Calculated properties

PBEsol+U gives TiAl2CaO6 in I-42m, #121 an average volume per atom of 9.6 Å^3/atom.

DFT-PBEsol predicts that barium yttrium tantalate in P4/mmm, #123 (on the lattice of Ba2YBiO6) has a calculated direct gap E_g,dir of 2.802 eV. In the lab, unstrained Ba2YTaO6 (Fm-3m) shows a band gap of 4.6 eV (powder, diffuse reflectance).

HSEsol gives Hf3S4Se2 in P-3m1, #164 a calculated VBM–CBM gap of 1.29 eV.

PET-OMat-S (machine-learned potential) predicts that PbGeC2 in P-4m2 (+2% uniaxial strain along [110], other dimensions held) has an E_strain of 3.852 meV atom⁻¹ and a longitudinal stress in uniaxial tension (+) or compression (−) of 3.974 GPa.